Crystal & Space group & System & Theory & Band gap in RPBE [eV] & experiment \\
\hline
FeAl3 (iron trialuminide) & #136 & compare: mixture & RPBE & 0.16 & - \\
ZrTa2ReOs2 & #123 & compare: mixture & RPBE & 0.00 & - \\
LiTlO2 & #141 & compare: structure & RPBE & 0.46 & - \\
LiMgSbO4 & #12 & compare: mixture & RPBE & 1.89 & - \\
TiSi2O6 & #5 & compare: mixture & RPBE & 4.06 & - \\
ZnTi(BO3)2 & R-3 & compare: mixture & RPBE & 2.59 & - \\
SrInGaO4 & Pnma & compare: mixture & RPBE & 2.32 & - \\
Cr5As3 & Pnma & compare: mixture & RPBE & 0.00 & - \\
orthorhombic nickel monosilicide & #62 & compare: elements & RPBE & 0.00 & band gap 0 eV (a metal, no gap) \\
Cs2CuVS4 & #70 & compare: mixture & RPBE & 1.25 & - \\
Li2BeO2 & #45 & compare: structure & RPBE & 5.66 & - \\
TaOs3SiB & #189 & compare: mixture & RPBE & 0.00 & - \\
PbMo6S8 & R-3 & compare: mixture & RPBE & 0.00 & - \\
MgNiF6 & #148 & compare: mixture & RPBE & 1.25 & - \\
Ta2CN & #166 & compare: mixture & RPBE & 0.00 & - \\
Mo2Te3Se & #160 & compare: mixture & RPBE & 1.01 & - \\